According to PET-OMAD-S (machine-learned potential), hexagonal ZnS (-0.8% uniaxial strain along [11-20]) has an orientation-averaged phonon thermal conductivity at 300 K of 42.13 W/mK, a phonon thermal conductivity perpendicular to the c-axis at 300 K of 42.10 W/mK, a lattice thermal conductivity κ<sub>L</sub> along c at 300 K of 42.21 W/mK and an average lattice thermal conductivity of the isotopically pure crystal at 300 K of 48.09 W/mK. In the lab, unstrained ZnS (F-43m) shows a thermal conductivity of 27 W/(m K) (300 K). In the lab, unstrained ZnS (phase not stated) shows a thermal conductivity of 27 W/(m K) (grade ZnS(m)). In the lab, unstrained ZnS (wurtzite, P63mc) shows a thermal conductivity of 27 W/(m K) (in the basal plane).
At the r2SCAN+rVV10 level, CuCoP (space group F-43m, no. 216) shows a volume of 12.0 Å³/atom.
At the BEEF-vdW level, ZrIrCuIn (space group F-43m) shows a volume of 17.5 Å³/atom.
At the PBEsol+DMFT level, MoPd<sub>4</sub> (space group R-3m, no. 166) shows a maximum dynamically screened moment of a d shell in the paramagnetic state of 0.163 μB, a largest instantaneous d-electron local moment of 1.801 μB and a quasiparticle mass enhancement of 1.145.
At the MACE-MPA-0 (machine-learned potential) level, NiAu<sub>4</sub>Ag (space group P4/mmm, no. 123) (+1.5% shear strain between [100] and [001]) shows a lowest zone-center optical phonon frequency (negative if imaginary) of 41.81 cm^-1.
According to DFT (PBEsol), La<sub>3</sub>Bi<sub>6</sub>SbAs<sub>2</sub> (space group C2/m, no. 12) has a volume of 27.9 Å³/atom.
At the DFT (r2SCAN) level, CuNi2Al3 (space group P4/mmm) shows a K<sub>0</sub> of 162 GPa.
At the HISS level, ordered ZnSnAs<sub>1.5</sub>Sb<sub>0.5</sub> (space group C2, no. 5) (-2.4% biaxial strain in the (001) plane, other dimensions held) shows a calculated E<sub>gap</sub> of 1.04 eV.
At the DFT (PBEsol) level, InSb<sub>2</sub>Te (space group P-1, no. 2) (-1% biaxial strain in the (010) plane) shows a strain energy E<sub>s</sub> of 1.760 meV per atom and an average in-plane stress (tensile positive) of -0.975 GPa.
At the DFT (PBEsol) level, HgZn<sub>5</sub>S<sub>6</sub> (space group C222, no. 21) shows a volume of 20.1 Å³/atom.
According to hybrid DFT (HSE06), Ta<sub>2</sub>CSi (space group Pmc2<sub>1</sub>, no. 26) has a DOS within ~0.2 eV of E<sub>F</sub> of 0.214 states/eV per atom.
At the TASK level, ordered In<sub>0.8</sub>Al<sub>0.2</sub>P<sub>0.2</sub>As<sub>0.8</sub> (space group I-4m2, no. 119) (on the lattice of In4AlPSb4) shows a calculated E<sub>gap</sub> of 0.17 eV.
According to DFT (r2SCAN), ordered In<sub>0.6</sub>Al<sub>0.4</sub>P<sub>0.8</sub>Sb<sub>0.2</sub> (space group R3m, no. 160) has a DOS within ~0.2 eV of E<sub>F</sub> of 0.036 states/eV per atom.
At the DFT (PBEsol) level, YAlGa (space group P-6m2, no. 187) (on the lattice of YAlSi) shows an ab-plane ρ × λ of 12.94 10⁻¹⁶ Ω m².
According to SG4, ordered Nb<sub>0.5</sub>Ta<sub>0.5</sub>W<sub>0.5</sub>Mo<sub>0.5</sub> (space group Cmm2, no. 35) has a volume of 16.4 Å³/atom.
According to hybrid DFT (HSE06), ordered In<sub>0.5</sub>Al<sub>0.5</sub>Sb (space group P-4m2, no. 115) (+0.8% biaxial strain in the (001) plane) has an a of 4.529 angstrom, a lattice parameter c of 12.61 angstrom, a crystal density of 4.948 g/cm³, an average nearest-neighbor distance of 2.743 angstrom, a min. Al–1NN distance of 2.699 angstrom and a largest Al–ligand distance in the first coordination shell of 2.709 angstrom.